DFT results

* YAlF6 (space group Fm-3m), -3% biaxial strain in the (001) plane: PET-OMat-S (machine-learned potential) volume 15.2 Å³ per atom
* NbAs (space group P-6m2): r2SCAN meta-GGA density of states within about 0.2 eV of the Fermi level 0.181 states/eV per atom, mean Fermi velocity 3.691 10⁵ m/s, Drude plasma energy (mean over directions) 1.970 eV, Drude plasma energy (in the basal plane) 1.699 eV, Drude plasma energy (along c) 2.422 eV, resistivity times mean free path, ρλ (mean over directions) 52.63 10⁻¹⁶ Ω m²
* In2Sb2S3Se3 (space group R3m), -2% biaxial strain in the (0001) plane: r2SCAN+D3(BJ) (remark: without LO-TO splitting) highest zone-center phonon frequency 292 cm⁻¹
* NiSnO3 (nickel stannate) (space group R-3, rhombohedral), -1.5% uniaxial strain along [11-20]: HSE06 hybrid DFT (remark: without LO-TO splitting) highest zone-center phonon frequency 655 cm⁻¹
* TiAg (space group Pmma, orthorhombic), -1.2% biaxial strain in the (010) plane: HSE03 volume 17.2 Å³ per atom [lab value: unstrained TiAg (P4/mmm): volume 17.17 Å³/atom (diffraction)]
* Ag3AuTeSe (space group R3, rhombohedral): PET-MAD-S 1.6 (machine-learned potential) formation energy -0.08 eV per atom
* Mg2AuGaSe4 (space group I-42m, tetragonal), at 2 GPa: HSE06 hybrid DFT calculated smallest direct gap 1.975 eV
* Rh3Pd3Zn3InGa2 (space group Cmm2, orthorhombic), at 8 GPa: HSEsol volume 13.4 Å³ per atom
* TiTa2Ru5Al2 (space group P4/mmm): MACE-MPA-0 (machine-learned potential) lowest optical phonon at the zone centre (negative if imaginary) 54.67 cm⁻¹
* 3R-YCuO2, +1.5% shear strain between [11-20] and [1-100]: DFT (PBEsol) (remark: doubtful: differences from other cells or methods may come from unequal k-meshes, smearings or other settings) mean lattice thermal conductivity at 300 K 16.56 W/(m K), lattice thermal conductivity across the c axis at 300 K 15.31 W/(m K), lattice thermal conductivity along the c axis at 300 K 19.06 W/(m K), mean lattice thermal conductivity at 300 K with a single isotope of each element 16.79 W/(m K)
* Sc2AlSi2 (space group Immm, orthorhombic): r2SCAN meta-GGA density 3.285 g/cm³, mean distance to the nearest neighbour 2.576 Å, lattice constant a 3.930 Å, lattice constant b 5.518 Å, lattice constant c 8.067 Å, mean distance from the Sc site to its 15 nearest neighbours 3.120 Å
* Cs2HfF6 (cesium hexafluorohafnate) (space group P-3m1, trigonal): mBEEF calculated band gap 8.29 eV
* Mg4Pt3AuAlGa (space group P1, triclinic): optB88-vdW (remark: doubtful: it includes the strain energy of another functional's geometry) energy of mixing from Mg4Pt3AuGa2 and Mg4Pt3AuAl2 in the C2 structure -0.780 meV/atom
* B3 magnesium selenide, +3% biaxial strain in the (110) plane, other dimensions held: HSE06 hybrid DFT calculated band gap 3.26 eV [lab value: unstrained MgSe (zincblende, F-43m): band gap 4.0 eV]
* Cu2GaAlO4 (space group Pmma, orthorhombic): BLYP+D3 calculated band gap 1.27 eV [lab value: CuAl0.5Ga0.5O2 (alloy, R-3m): band gap 2.84 eV (optical absorption)]
* Y2RuAl (space group P4/mmm, tetragonal): vdW-DF-cx density of states within about 0.2 eV of the Fermi level 0.532 states/eV per atom, mean Fermi velocity 4.735 10⁵ m/s
* Sc2PBi (space group P6_3/mmc, hexagonal), at 1 GPa: r2SCAN+SOC volume 22.3 Å³ per atom
* ZnScInSSe3 (space group P1): HSE06 hybrid DFT calculated band gap 2.97 eV
* VNi5 (space group P4/mmm, tetragonal): DFT (PBEsol) formation energy -0.07 eV per atom
* YSc2InN (space group P4/mmm, tetragonal): r2SCAN meta-GGA lattice constant a 4.503 Å, lattice constant c 4.749 Å, density 5.305 g/cm³, mean distance to the nearest neighbour 2.463 Å, shortest distance from N to its first shell of neighbours 2.251 Å, longest distance from N to its first shell of neighbours 2.375 Å
* SrRu2P2 (space group I4/mmm, tetragonal): DFT (PBEsol) lattice constant a 4.022 Å, lattice constant c 10.95 Å, density 6.590 g/cm³, mean distance to the nearest neighbour 2.499 Å, mean distance from Sr to its 16 nearest neighbours 3.332 Å [lab value: a = 4.033, c = 11.135 Å (diffraction)]
* Ag2Zn2In2Se5S (space group P1): SevenNet-0+D3(BJ) (machine-learned potential) transverse speed of sound in a polycrystal 1.399 km/s, elastic Debye temperature 160.6 K
* Au2MgSiO4 (space group C2/m, monoclinic): r2SCAN meta-GGA formation energy -1.79 eV per atom
* GaAl2As2Sb (space group Cm, monoclinic): ωB97X calculated smallest direct gap 5.904 eV